crystal  space group  case  experiment  theory  remark  result
Ag5Ge2O6  P-31m  neutral missing Ag atom (v_Ag) (10-fold site), 39-atom cell, from the pure elements  -  DFT-PBEsol  -  defect formation enthalpy ΔHf -0.30 eV
(001) Pt2Cu surface  I4/mmm  16.7 Å film  -  r2SCAN+SOC  -  surface energy γ 2.03 J/m^2
Nb2Ni  C2/m  -  -  DFT (r2SCAN)  -  V/N 15.4 Å³ per atom
InCu3O2  Cmce  -  -  SevenNet-l3i5 (machine-learned potential)  -  min. optical phonon freq. at Γ (imag. as negative) 25.35 cm⁻¹
In3N2As  Cm  neutral missing In atom (v_In) (site 4 of 6), 36-atom cell  -  DFT (r2SCAN)  -  mean outward displacement of first-shell atoms from the defect site 0.325 Å; largest displacement of a host atom 0.375 Å
Y2Ni2Te  P-6m2  neutral missing Ni atom (v_Ni) (site 1 of 2), 35-atom cell  -  hybrid DFT (HSE06)  -  D(E) averaged from about 0.4 eV below to about 0.4 eV above EF 0.586 states/eV per atom
K3LaBr6  R-3  -  -  DFT-PBEsol  doubtful  directional harmonic mean hole mass ⟨1/mh*⟩⁻¹ 7.029 mₑ
Sn2GeSi9  P1  neutral missing Sn atom (v_Sn) (next to 4 Si), 24-atom cell, from the pure elements  -  DFT (r2SCAN)  doubtful  defect formation enthalpy ΔHf 3.18 eV
(100) Fe2Pd8Sb surface  C2/m  6.7 Å film  -  PET-OMat-S (machine-learned potential)  -  surface energy γ 1.68 J/m^2
Li4BaBi2  R-3m  -  -  r2SCAN+D3(BJ)  -  V/N 25.4 Å³ per atom
MgPd2Ga  P4/mmm  neutral Ga vacancy, 32-atom cell, from the pure elements  -  DFT (r2SCAN)  -  defect formation enthalpy ΔHf 1.82 eV
Co2Pd9Au  P4/mmm  -  -  DFT-PBEsol  -  D(E) averaged from about 0.4 eV below to about 0.4 eV above EF 1.294 states/eV per atom; spin polarization P close to the Fermi level -49.08 %; maximum local spin moment 2.115 μ_B
(010) ScHfAu4 surface  C2/m  7.0 Å film  -  HSE12s  -  work function 4.00 eV
Ni8In3AuZn4  Immm  -  -  DFT (r2SCAN)  -  V/N 13.3 Å³ per atom
Cr3Si-type Mo3Si  -  Cr replacing Si (Cr_Si), 1 in 8  -  DFT (r2SCAN)  -  a-axis length 4.893 Å; average distance from the impurity site to the 12 nearest atoms 2.752 Å; relative variation of the volume per atom 0.525 %
NiCuAl2  Fm-3m  (110) surface, 8.2 Å film  -  DFT (LDA)  -  D(E) averaged from about 0.2 eV below to about 0.2 eV above EF 0.434 states/eV per atom
SnPtSe4  P-3m1  neutral missing Sn atom (v_Sn), 24-atom cell  -  optB88-vdW  -  D(E) averaged from about 0.4 eV below to about 0.4 eV above EF 0.315 states/eV per atom
HfRu2Si2  I4/mmm  Ge replacing Si (Ge_Si), 1 in 10  -  r2SCAN+SOC  -  D(E) averaged from about 0.4 eV below to about 0.4 eV above EF 0.359 states/eV per atom
Ba2CaF6  Immm  -  -  DFT-PBEsol  without LO-TO splitting  maximum zone-center phonon frequency (no LO-TO splitting) 331 cm⁻¹
Ti3Ga2  C2/m  -  -  N12  -  magnetic moment per atom 0.00 μB per atom
TaRhSi  Pnma  (001) surface, 10.9 Å film  -  r2SCAN+D3(BJ)  -  D(E) averaged from about 0.2 eV below to about 0.2 eV above EF 0.578 states/eV per atom
4H-SnS2  -  -  band gap 2.22 eV (4-layer polytype, optical absorption)  DD-RSH-CAM  -  calculated widest DOS gap near the Fermi level EF 2.671 eV; calculated electronic gap between occupied and empty levels 2.671 eV
CsTcCl6  R-3m  neutral Tc vacancy, 32-atom cell  -  hybrid DFT (HSE06)  doubtful: the run may have ended in a false, metastable or unconverged electronic or spin state  D(E) averaged from about 0.4 eV below to about 0.4 eV above EF 0.606 states/eV per atom
GaBNP  C2/m  2D slab, 1 layer  -  HSE06+D3  -  cleavage energy Ecl 0.33 J/m^2
SrMg4Ag2  P4_2/mnm  -  -  DFT (r2SCAN)  -  a-axis length 8.508 Å; lattice parameter c 4.585 Å; ρ_calc 4.008 g/cc; average nearest-neighbour interatomic distance 2.920 Å; smallest interatomic separation 2.849 Å
Ti4CdAg  Pmmn  -  -  DFT-PBEsol  -  ΔHf -0.08 eV atom⁻¹
MnSnS4  -  neutral Sn vacancy in a sheet, 36-atom cell  -  DFT (LDA)  -  work function 6.05 eV
NiCu2Al3  P4/mmm  -  -  PET-OMat-S (machine-learned potential)  -  elastic stiffness coefficient c44 87.29 GPa; ν (Hill average) 0.358
(100) In2Ga2BAs5 surface  I-4m2  5.9 Å film  -  r2SCAN+D3(BJ)  -  surface energy γ 0.80 J/m^2
Sn3S4Se2  C2/m  2D slab, 2 layers  -  rev-vdW-DF2  -  directional harmonic mean hole mass ⟨1/mh*⟩⁻¹ 0.366 mₑ
HfNi9Si2  P4/mmm  neutral Ni vacancy (site 2 of 4), 48-atom cell, from the pure elements  -  DFT-PBEsol  -  defect formation enthalpy ΔHf 1.74 eV
ZrSnS2Se2  Pmn2_1  2D slab, 3 layers  -  DFT-PBEsol  doubtful  electron affinity 6.12 eV